magnesium tin selenide (MgSn₂Se₃) in Immm, orthorhombic was studied in DFT-HSE06, where its calculated direct band gap equals 0.911 eV.
monoclinic zirconium dioxide ([100]–[010] shear strain: +6.75%) was studied in MN15, where its calculated direct band gap equals 7.090 eV. Experiment gives unstrained ZrO2 (monoclinic, P21/c) a smallest direct gap of 5.3 eV (electron energy loss spectroscopy).
C₂₆H₁₀F₄S₄ in P2₁/c, monoclinic was studied in r2SCAN+D3(BJ), where its calculated direct band gap equals 2.243 eV.
Within rev-vdW-DF2, W₂MoS₄Se₂ in P6̄m2, hexagonal is found to have a calculated direct band gap of 1.236 eV.
C₃H₂F₆O₄S₂ in P2₁, monoclinic was studied in sX-LDA, where its calculated direct band gap equals 7.065 eV.
Within HSE06+D3(BJ), C₈H₉NSe in P1̄, triclinic (remark: doubtful: the cell isn't fully relaxed) is found to have a calculated direct band gap of 3.049 eV.
Within r2SCANh, Co2WSi3 in P-4m2 (+1.6% biaxial strain in the (001) plane) is found to have a calculated direct band gap of 1.174 eV.
hafnium triselenide in Cmcm, orthorhombic was studied in HSE06+D3(BJ), where its calculated direct band gap equals 1.228 eV.
Within LAK, Bi3O4I in P4/mmm is found to have a calculated direct band gap of 2.131 eV.
Within DFT-HSE06, silver thallium gallium sulfide (Ag₃TlGa₂S₆) in I4̄, tetragonal is found to have a calculated direct band gap of 1.436 eV.
Within r2SCANh, strontium calcium hafnium oxide (Sr₂CaHf₃O₉) in Pm, monoclinic is found to have a calculated direct band gap of 5.746 eV.
Within GW (G0W0@r2SCAN), Pb2Cd2S3Se in R3m (on the lattice of Pb2Zn2S3Se) is found to have a calculated direct band gap of 1.476 eV.
Within DFT-HSE06, In6N5As in P31m is found to have a calculated direct band gap of 0.364 eV.
PdSeBr in C2/m, monoclinic was studied in r2SCAN+rVV10, where its calculated direct band gap equals 1.193 eV.
barium scandium oxide (Ba₃Sc₄O₉) in R3̄, rhombohedral was studied in mBEEF, where its calculated direct band gap equals 4.368 eV.
Within DFT-HSE06, lead tin selenide (Pb₃SnSe₄) in Cmmm, orthorhombic is found to have a calculated direct band gap of 0.377 eV.
Within DFT-PBEsol, ordered Cd₀.₃₇₅Zn₀.₆₂₅Se₀.₅Te₀.₅ in R3m, rhombohedral (-2.25% [0001] uniaxial strain, lateral dimensions fixed) (remark: doubtful: the gap is so narrow that the bands may be crossed or inverted) is found to have a calculated direct band gap of 0.117 eV.
A two-dimensional structure of ordered GaTe₀.₂₅Se₀.₂₅S₀.₅ (uniaxial strain εxx = -1.5%, x ∥ shortest lattice vector) was studied in HSE06+D3(BJ), where its calculated direct band gap equals 2.354 eV.
Within DFT-HSE06, the Li-Lu-Ni-Pb compound LiLuNiPb in F4̄3m, cubic (ε_biax = +1.5% in the (001) plane, all other strains zero) is found to have a calculated direct band gap of 0.942 eV, a directional harmonic mean hole mass ⟨1/mh*⟩⁻¹ of 0.173 m_e, a ΔE vs. the undeformed cell of 4.498 meV per atom and an average in-plane stress (tensile positive) of 2.659 GPa.
lanthanum bismuth oxide (LaBiO₄) in C2/c, monoclinic (+1% [010] uniaxial strain, lateral dimensions fixed) was studied in DFT-r2SCAN, where its calculated direct band gap equals 1.418 eV.
Within HSEsol, Hg₃Zn₃Se₄Te₂ in P3m1, trigonal (-4.5% strain applied along the [0001] axis) is found to have a calculated direct band gap of 0.509 eV.
Within optB88-vdW, In₃Se₂S in P3m1, trigonal (at 1.5 GPa) is found to have a calculated direct band gap of 0.504 eV.
Within Hartree-Fock, lead tin telluride (Pb₇SnTe₈) in Fm3̄m, cubic is found to have a calculated direct band gap of 4.896 eV.
Within HSE06+D3, C22F14 in C2/m (at 8 GPa) is found to have a calculated direct band gap of 2.995 eV. In experiments on C22F14 (P21/c), the band gap is 2.5 eV (film, 10 nm).